HSE06@PBE predicts that rhombohedral Li<sub>8</sub>HfO<sub>6</sub> (R-3) (-0.8% biaxial strain in the (0001) plane) has a theoretical lowest direct bandgap of 7.551 eV.

PBEsol+D3(BJ) predicts that trigonal Ga<sub>2</sub>AlP<sub>3</sub> (P3m1) has a theoretical lowest direct bandgap of 1.972 eV.

PBE+D3(BJ) predicts that high quartz (silicon(IV) oxide) (-1% biaxial strain in the (0001) plane) has a theoretical lowest direct bandgap of 5.894 eV. As measured, unstrained SiO2 (P42/mnm) has an optical gap of 8.75 eV (single crystal, 290 K, optical absorption threshold).

GW (G₀W₀@PBE) predicts that trigonal GaAlPAs (P3m1) (+0.5% biaxial strain in the (0001) plane) has a theoretical lowest direct bandgap of 1.857 eV.